Computed values

Q: What does r²SCAN+D3(BJ) give for S2 Ta1 [No. 166]?
A: The volume is 20 Å³ per atom.
In the lab, S2 Ta1 (Fmm2) shows a volume of 35.06 Å³/atom (diffraction).

Task: estimate the WC result for Bi1 Pd1 [No. 194].
Answer: calculated band gap 0.0 eV
In experiments on Bi1 Pd1 (orthorhombic, Cmc21), the band gap is 0 eV (a metal, no gap).

Q: What does PET-OMat-S (machine-learned potential) give for Cl3 I2 Na5 (100) [No. 12] (6.1 Å film)?
A: The surface energy is 0.3 J/m².

Task: estimate the r²SCAN result for the neutral point defect V_Hf in MoSi2-type Hf₂Cu [No. 139] (under -1% of biaxial strain in the (001) plane, 27-atom cell).
Answer: density of states within about 0.4 eV of the Fermi level 0.662 states/eV per atom

Task: estimate the GGA-PBE result for the point defect Cu_Ni in B2 C1 Lu1 Ni2 [No. 139] (10% Cu) (remark: doubtful: the average over energy may be far from the value at the Fermi level itself, and can even change the other way).
Answer: density of states within about 0.4 eV of the Fermi level 0.432 states/eV per atom

Task: estimate the GGA-PBE result for the neutral point defect In_Ga (site 2 of 2) in Al1 Ga2 In1 O6 [No. 146] (40-atom cell).
Answer: mean outward shift of the defect site's first shell of neighbours 0.111 Å and largest shift of a host atom 0.139 Å

Task: estimate the GGA-PBE result for Al4 As1 Bi2 P1 [No. 6].
Answer: volume 27 Å³ per atom

Task: estimate the GGA-PBE result for the (010) surface of CdZn4S4Te [R3m] (8.0 Å film).
Answer: mean distance to the nearest neighbour 2.356 Å, distance between the film's outermost nuclei 7.226 Å and shortest distance between two atoms 2.271 Å

Q: What does LDA give for the point defect Bi_S in Au2 S1 [No. 224] (1 in 8) (remark: doubtful: it includes the strain energy of another functional's geometry)?
A: The substitution energy is 3.5 eV.

Task: estimate the GGA-PBE result for Au substituting for Mg (next to 1 S and 3 Se) in Mg2Cd4S5Se [P3m1] (1 in 6).
Answer: lattice constant a 4.165 Å, lattice constant c 20.53 Å, mean distance from the doped site to its 4 nearest neighbours 2.574 Å and change in volume per atom 0.063 %

Q: What does SCAN give for a neutral H interstitial in LaAu2 [Imma] (24-atom cell)?
A: The density of states within about 0.4 eV of the Fermi level is 0.643 states/eV per atom.

Task: estimate the GGA-PBEsol result for the (100) surface of Si2CGe [Pmn21] (6.8 Å film).
Answer: electron affinity 4.5 eV